InFe2Nb (space group #225) by hybrid DFT (HSE06) → lattice constant a 6.068 angstrom, volumetric mass density 9.494 g/cc, average distance from each atom to its closest neighbor 2.628 angstrom, d_min(Nb–first shell) 2.628 angstrom, distance from Nb to its farthest first-shell neighbor 2.628 angstrom
GaZn2AuBa (space group #44) by DFT (r2SCAN) → E_form -0.4 eV atom⁻¹
PtAu3 (space group P4/mmm) by SCAN+rVV10 → volume per atom 16 Å³ per atom
GaS (space group #160) by r2SCAN+D3(BJ) → calculated minimum vertical band gap 2.242 eV [expt.: GaS (P63/mmc): smallest direct gap = 3.05 eV]
TlRhTiMg (space group #216) by hybrid DFT (HSE06) → calculated minimum vertical band gap 1.546 eV, harmonic average of the effective mass of holes over crystal directions 0.719 m₀
CaAgGa2Si (space group Imm2) by PET-OMat-S (machine-learned potential) (remark: without LO-TO splitting) → highest phonon wavenumber at q = 0 (without LO–TO splitting) 333 cm^-1
GaAl2P2N (space group Imm2) by hybrid DFT (HSE06) → calculated VBM–CBM gap 1.6 eV
In2AlPd9 (space group #71), biaxially strained by +2.4% in the (001) plane by DFT-PBEsol (remark: without LO-TO splitting) → highest phonon wavenumber at q = 0 (without LO–TO splitting) 247 cm^-1
cubic K2CsSb, biaxially strained by -1% in the (001) plane by DFT-PBEsol → E(ε) − E(0) 0.622 meV per atom, half-trace of the in-plane stress tensor (compression negative) -0.239 GPa
Cu2SrTe2 (space group #139) by DFT (r2SCAN) → me* 0.24 m₀
ZnSc2BaSe5 (space group #140) by hybrid DFT (HSE06) → calculated VBM–CBM gap 0.8 eV
Hf3CN2 (space group #71) by DFT (r2SCAN) → lattice constant a 3.229 angstrom, b lattice parameter 4.556 angstrom, unit cell dimension c 9.704 angstrom, volumetric mass density 13.39 g/cc, average distance from each atom to its closest neighbor 2.270 angstrom
Y2SrO4 (space group #227) by DFT-PBEsol → E_form -3.4 eV atom⁻¹
PdSr2 (space group #139) by SevenNet-l3i5 (machine-learned potential) → bulk modulus B 28 GPa
CuSbTe2 (space group #62) by vdW-DF2 → me* 0.34 m₀
In2CuAsSe2 (space group #119) by DFT-PBEsol → volume per atom 25 Å³ per atom
KBrCl2 (space group #194) by DFT (r2SCAN) → mean high-frequency relative permittivity 2.509, static refractive index n(0) averaged over directions 1.584, linear birefringence (e-ray index minus o-ray index) 0.546
Pt5Au (space group P4/mmm), +2.4% biaxial strain in the (001) plane, other dimensions held by DFT-PBEsol → electronic DOS in a window of about ±0.2 eV centered on the Fermi energy 1.554 states/eV per atom, E(ε) − E(0) 28.33 meV per atom, half-trace of the in-plane stress tensor (compression negative) 11.43 GPa
ScY2ZnC (space group #123) by PET-MAD-S 1.6 (machine-learned potential) → bulk modulus B 81 GPa
AgAlSeTe (space group I212121) by SOGGA (remark: doubtful) → mean high-frequency relative permittivity 8.214, static refractive index n(0) averaged over directions 2.866
Ba4TeS3 (space group Pm-3m) by DFT (LDA) (remark: doubtful: it includes the strain energy of another functional's geometry) → excess enthalpy over a mechanical mixture of Fm-3m BaTe and Fm-3m BaS 74.49 meV per atom
wurtzite ZnO (space group P63mc) by WC → calculated VBM–CBM gap 0.7 eV [expt.: band gap = 3.4 eV]
InSrF6 (space group #225), constrained to the CaInF6 lattice by DFT (LDA) → lowest Γ-point phonon frequency excluding acoustic modes (imaginary reported as negative) -102.4 cm^-1
PbTe (space group #194) by DFT-PBEsol → maximum phonon frequency at Γ (simulation cell) 107.8 cm^-1